Computed values

At the hybrid DFT (HSE06) level, orthorhombic Cs2Rb2NaAg3S4 [Fmm2] shows a calculated E_gap of 2.07 eV. According to hybrid DFT (HSE06), tetragonal SrGeSSe [P4/mmm] has a calculated smallest direct gap of 1.109 eV and a harmonic mean of the directional hole effective masses of 0.134 m_e. According to MACE-MPA-0 (machine-learned potential), monoclinic Na2SbInTe4 [P2/m] has a lowest ω_opt(Γ) (< 0 if imaginary) of 33.15 cm^-1. At the DFT-PBEsol level, antiperovskite Mn4N [Pm-3m] (at 6 GPa) shows a magnetic moment of 0.32 Bohr magnetons per atom. In the lab, Mn4N (Pm-3m) at ambient pressure shows a saturation moment per atom of 0.228 μB (powder, 77 K, Faraday balance). According to RS-DDH, tetragonal MgSc2SiN4 [I-42m] has a calculated E_gap of 3.95 eV. According to LDA+U, rhombohedral iron gold fluoride (FeAuF6) [R-3] (biaxial ε∥ = +1.6%, (10-10) plane) has a maximum atom-resolved spin moment of 4.132 μ_B. At the r²SCAN+SOC level, orthorhombic TiRhPtAu intermetallic [Pmmm] (remark: doubtful: the average over energy may be far from the value at the Fermi level itself, and can even change the other way) shows a mean density of states in a window of roughly ±0.2 eV centred on EF of 0.340 states/eV per atom. At the DFT-PBEsol level, K2NiF4-type Rb2MgF4 [I4/mmm] (+3% uniaxial deformation along [100]) (remark: without LO-TO splitting) shows an ω_max(Γ) of 432 cm^-1. At the HSE03 level, orthorhombic W2CSi [Imm2] shows a mean density of states in a window of roughly ±0.2 eV centred on EF of 0.210 states/eV per atom and a ⟨vF⟩ of 5.087 10⁵ m/s. According to DFT (LDA), rhombohedral ordered SnS0.25Te0.75 [R-3m] (+2% uniaxial deformation along [11-20]) has a volume of 28.6 Å3/atom. At the DFT-PBEsol level, tetragonal Ca4AsTe2Cl [I4/mmm] shows an effective mass of electrons of 0.34 m_e. According to PET-OMAD-S (machine-learned potential), tetragonal hafnium indium nitride (HfInN2) [P4/mmm] has a volume of 12.2 Å3/atom. At the MGGAC level, tetragonal manganese zinc selenide (MnZnSe2) [P-4m2] shows a magnetic moment of 0.00 Bohr magnetons per atom. At the DFT (r2SCAN) level, orthorhombic barium gallium telluride (BaGa2Te4) [Cccm] (remark: without LO-TO splitting) shows an ω_max(Γ) of 235 cm^-1. According to r²SCAN+D4, tetragonal sodium copper carbide (NaCuC2) [P4/mmm] (+1% axial strain along [100] at fixed cross-section) has a lowest ω_opt(Γ) (< 0 if imaginary) of 99.69 cm^-1. At the vdW-DF2 level, kesterite-type copper zinc tin sulfide (-4.5% axial strain along [001] at fixed cross-section) shows an E_strained − E_unstrained of 11.41 meV/atom and a uniaxial stress (tension positive) of -3.606 GPa. At the DFT-PBEsol level, monoclinic ordered YHf0.5Ti0.5NO2 [C2] shows an effective mass of electrons of 0.79 m_e. At the PET-OMat-S (machine-learned potential) level, tetragonal La2SbSe [P4/mmm] shows a volume of 31.9 Å3/atom. At the DFT (r2SCAN) level, tetragonal ordered InP0.6As0.4 [I-4m2] (remark: without LO-TO splitting) shows an ω_max(Γ) of 324 cm^-1. At the DFT-PBEsol level, tetragonal TiCoAl2 intermetallic [P4/mmm] shows a room-temperature resistivity of 16.2 uOhm cm. According to MS2, trigonal Zn6SeS5 [P31m] (remark: doubtful: it includes the strain energy of another functional's geometry) has a ΔE_mix vs. P63mc ZnS and P63mc ZnSe of 6.160 meV/atom. At the DFT (r2SCAN) level, rhombohedral ordered AlAs0.25Sb0.75 [R3m] shows a volume of 27.8 Å3/atom. At the HISS level, orthorhombic NbRh5 intermetallic [Cmmm] shows a mean density of states in a window of roughly ±0.2 eV centred on EF of 0.429 states/eV per atom. At the hybrid DFT (HSE06) level, rhombohedral copper aluminum tin oxide (CuAlSn2O6) [R3] (remark: doubtful) shows a calculated smallest direct gap of 1.116 eV.